Computed values

r2SCAN+rVV10 run on RhSbTeO6 (P21) finished: V/N = 12.0 Å3/atom
DFT-HSE06 run on RuMnBaNaO6 (F-43m) finished: theoretical bandgap = 0.80 eV
DFT-r2SCAN run on BiGdO3 (P31m) finished: K_0 = 105 GPa
r2SCAN+U+rVV10 run on Mn3Si2O9 (Cm) finished: formation energy per atom = -2.37 eV/atom
r2SCAN+rVV10 run on TiZn2Te4 (P3) finished: V/N = 28.7 Å3/atom
DFT-r2SCAN run on Ni15MgGe4 (P4/mmm) finished: density ρ = 8.89 g/cc, energy relative to competing phases = 23 meV per atom, energy of cohesion = 4.55 eV/atom, DOS at the Fermi level = 0.55 per eV per atom
r2SCAN+U run on NiLa2O5 (Pc) (remark: the magnetic order is undecided) finished: net spin moment = 0.12 μB per atom
DFT-r2SCAN run on Sr2Zn2TiN4 (P21) finished: formation energy per atom = -0.92 eV/atom
DFT-HSE06 run on AlScCO (P63mc) finished: theoretical direct gap E_g^dir = 3.45 eV
DFT-r2SCAN run on NbCu5O4 (P2/c) (remark: the magnetic order is undecided) finished: net spin moment = 0.00 μB per atom
DFT-r2SCAN run on Ba4CaGe (P4/nmm) finished: density ρ = 3.71 g/cc, energy of cohesion = 2.69 eV/atom
r2SCAN+U run on cuprous ferrite (I41/amd) finished: V/N = 10.2 Å3/atom; vs measured: CuFeO2 (R-3m): volume 11.41 Å³/atom (diffraction)